Simulation summary

| compound | space group | system | functional | result | observed |
|---|---|---|---|---|---|
| tetragonal lanthanum vanadate | I4₁/amd, no. 141 | - | r2SCAN meta-GGA | cell volume per atom 15.2 Å³ per atom | LaVO4 (P21/c): volume 13.90 Å³/atom (293 K, diffraction) |
| InGaSeTe | P63mc | sheet, 2 layers | HISS+SOC | theoretical direct gap Eg,dir 2.022 eV | - |
| ScTiNi₄Al₂ | P4/mmm, no. 123 | tantalum substitutional on titanium, 1/4 substitution | BEEF-vdW | mean density of states in a window of roughly ±0.4 eV centred on EF 0.698 states/eV per atom | - |
| Ca₂Au₃InAl₄ | P-4m2, no. 115 | neutral indium antisite on the gold site (5-fold site), 30 atoms/cell | r2SCAN+SOC | mean density of states in a window of roughly ±0.4 eV centred on EF 0.378 states/eV per atom | - |